Relaxed structures from a DFT study of InGaZnO4 (R3m) with H on 1% of the O sites (4.9×10²⁰ cm⁻³); crystal with Ga and Zn in separate layers, periodic array of neutral dopants, site beside 1 Ga and 3 Zn, at the undoped r2SCAN lattice

They can include metastable forms, forms that only their symmetry keeps from distorting, and reference structures, such as a clean host or a free molecule. Many lattices were held, and may come from another functional.

A doped cell (25 Ga, 1 H, 25 In, 99 O and 25 Zn atoms), relaxed in r2SCAN on the undoped crystal's lattice:
175
Lattice="0 -9.557 -8.5883 8.2766 -4.7785 8.5883 -8.2766 -4.7785 8.5883" pbc="T T T"
O -0.103 -9.617 -6.204
Ga 1.632 -10.521 -6.066
Ga -0.019 -7.662 -6.066
Ga -1.655 -10.513 -5.73
O 1.594 -10.486 -4.115
O -0.007 -7.712 -4.115
O -1.655 -10.513 -3.911
In -4.96 -12.42 -3.057
In 1.649 -12.42 -3.057
In 3.31 -9.557 -3.053
In -1.655 -6.697 -3.057
In 1.655 -6.691 -3.053
In 4.965 -12.423 -3.047
In 0.001 -3.824 -3.047
In -1.655 -12.45 -2.892
In -3.333 -9.544 -2.892
In 0.022 -9.544 -2.892
O 3.305 -11.466 -1.995
O 1.69 -8.581 -1.952
O -0.001 -5.741 -1.995
O -3.342 -11.487 -1.923
O 0.032 -11.487 -1.923
O -1.655 -8.565 -1.923
Zn -3.33 -11.479 0.047
Zn 0.019 -11.479 0.047
Zn 3.32 -11.475 -0.023
Zn -1.655 -8.579 0.047
Zn 1.674 -8.591 0.022
Zn -0.001 -5.723 -0.023
O 4.981 -12.452 0.546
O -0.016 -3.796 0.546
O -4.995 -12.441 0.561
O -1.655 -12.435 0.552
O 1.684 -12.441 0.561
O -3.32 -9.552 0.552
O 0.01 -9.552 0.552
O 3.323 -9.572 0.554
O -1.655 -6.657 0.561
O 1.648 -6.671 0.554
O 5.069 -14.395 2.384
O -1.655 -2.748 2.384
Ga -3.321 -15.296 2.521
Ga 0.01 -15.296 2.521
Ga 3.334 -15.299 2.523
O -4.992 -14.351 2.513
O 1.682 -14.351 2.513
O -1.655 -14.346 2.495
Ga -4.983 -12.434 2.526
Ga -1.655 -12.43 2.525
Ga 1.672 -12.434 2.526
Ga 4.985 -12.441 2.523
O -6.648 -11.484 2.513
O -3.321 -11.474 2.488
O 0.01 -11.474 2.488
O 3.337 -11.484 2.513
O 6.621 -11.469 2.514
Ga -6.63 -9.563 2.521
Ga -3.315 -9.554 2.525
Ga 0.005 -9.554 2.525
Ga 3.32 -9.563 2.521
Ga 6.621 -9.552 2.518
O -4.975 -8.596 2.495
O -1.655 -8.59 2.488
O 1.665 -8.596 2.495
O 4.969 -8.599 2.506
Ga -4.965 -6.679 2.521
Ga -1.655 -6.67 2.526
Ga 1.654 -6.679 2.521
Ga 4.966 -6.69 2.516
O -3.311 -5.704 2.513
O 0 -5.704 2.513
O 3.314 -5.732 2.506
Ga -3.306 -3.798 2.523
Ga -0.005 -3.798 2.523
Ga 3.315 -3.825 2.518
O 1.655 -2.867 2.514
O -3.314 -15.289 4.471
O 0.004 -15.289 4.471
O 3.372 -15.264 4.473
O 4.973 -12.491 4.473
O -4.968 -12.425 4.473
O -1.655 -12.422 4.47
O 1.658 -12.425 4.473
O -6.621 -9.561 4.471
O -3.309 -9.558 4.47
O -0.002 -9.558 4.47
O 3.311 -9.561 4.471
O 6.621 -9.562 4.475
O -4.962 -6.688 4.471
O -1.655 -6.687 4.473
O 1.652 -6.688 4.471
O 4.964 -6.691 4.475
O -3.257 -3.783 4.473
O -0.054 -3.783 4.473
O 3.307 -3.82 4.475
In 0.001 -17.202 5.541
In -1.655 -14.334 5.544
In 1.656 -14.335 5.535
In 3.311 -11.469 5.535
In -4.964 -8.602 5.544
In 1.654 -8.602 5.544
In 4.965 -8.602 5.541
In -6.62 -5.734 5.541
In -3.31 -5.734 5.535
In 0 -5.734 5.535
In 3.309 -5.734 5.541
In 6.621 -5.734 5.524
In -3.311 -11.468 5.55
In 0 -11.468 5.55
In -1.655 -8.601 5.55
O -1.655 -16.249 6.601
O 1.661 -16.244 6.594
O -3.311 -13.382 6.601
O 0 -13.382 6.601
O 3.276 -13.36 6.636
O -4.968 -10.512 6.601
O -1.655 -10.513 6.603
O 1.658 -10.512 6.601
O 4.967 -10.519 6.594
O -6.623 -7.645 6.601
O -3.313 -7.644 6.601
O 0.002 -7.644 6.601
O 3.312 -7.645 6.601
O 6.621 -7.638 6.611
O -4.961 -4.775 6.594
O -1.655 -4.819 6.636
O 1.65 -4.775 6.594
O 4.972 -4.782 6.611
Zn 1.646 -16.253 8.565
Zn -1.655 -16.24 8.565
Zn -3.309 -13.379 8.569
Zn -0.002 -13.379 8.569
Zn 3.292 -13.369 8.61
Zn -4.965 -10.511 8.569
Zn -1.655 -10.513 8.572
Zn 1.654 -10.511 8.569
Zn 4.967 -10.502 8.565
Zn -6.615 -7.649 8.565
Zn -3.311 -7.648 8.569
Zn 0.001 -7.648 8.569
Zn 3.304 -7.649 8.565
Zn 6.621 -7.625 8.57
Zn -4.976 -4.783 8.565
Zn -1.655 -4.8 8.61
Zn 1.665 -4.783 8.565
Zn 4.984 -4.789 8.57
Zn 8.259 -4.789 8.57
H 6.621 -5.734 8.751
O -0.015 -17.23 9.134
O 1.643 -14.351 9.142
O -1.655 -14.342 9.137
O -3.312 -11.469 9.134
O 0.001 -11.469 9.134
O 3.318 -11.45 9.142
O -4.971 -8.598 9.137
O -1.655 -8.6 9.134
O 1.661 -8.598 9.137
O 4.982 -8.575 9.134
O -6.652 -5.733 9.134
O -3.33 -5.737 9.142
O 0.02 -5.737 9.142
O 3.342 -5.733 9.134
O -0.003 -13.378 11.094
Ga 0 -11.468 11.104
O -1.655 -10.513 11.095
O 1.652 -10.511 11.094
Ga -1.655 -8.602 11.104
Ga 1.651 -8.604 11.106
O -3.311 -7.65 11.094
O 0 -7.65 11.094
O 3.311 -7.645 11.102
O 0.002 -11.469 13.063
O -1.655 -8.6 13.063
O 1.659 -8.599 13.063
O -0.007 -9.561 15.199
